Computed values

r²SCAN+U run on Tl5Co2Cl10 (P2, No. 3) finished: largest site-resolved magnetic moment = 2.56 μB, saturation magnetization = 0.11 T, ferromagnetic stabilization energy relative to the lowest competing magnetic order = 8.8 meV per magnetic atom
GGA-PBE run on Rb2MnCrO4 (I-4) finished: largest site-resolved magnetic moment = 3.63 μB, saturation magnetization = 0.25 T
PBE+U run on cubic SrFeO3 (Pm-3m) finished: largest site-resolved magnetic moment = 3.40 μB, saturation magnetization = 0.79 T, magnitude of the spin polarization at the Fermi level = 63 %, ferromagnetic stabilization energy relative to the lowest competing magnetic order = 70 meV per magnetic atom; vs observed: ordered moment = 2.7 μB (cubic perovskite, for Fe, spiral order, near-stoichiometric oxygen), saturation moment per atom = 0.7 μB (in a saturating field, 4 K, pulsed-field magnetization along [111])
r²SCAN run on TiFe3Co4 (P4/mmm, No. 123) finished: largest site-resolved magnetic moment = 3.15 μB, saturation magnetization = 1.86 T, magnitude of the spin polarization at the Fermi level = 1 %, ferromagnetic stabilization energy relative to the lowest competing magnetic order = 277 meV per magnetic atom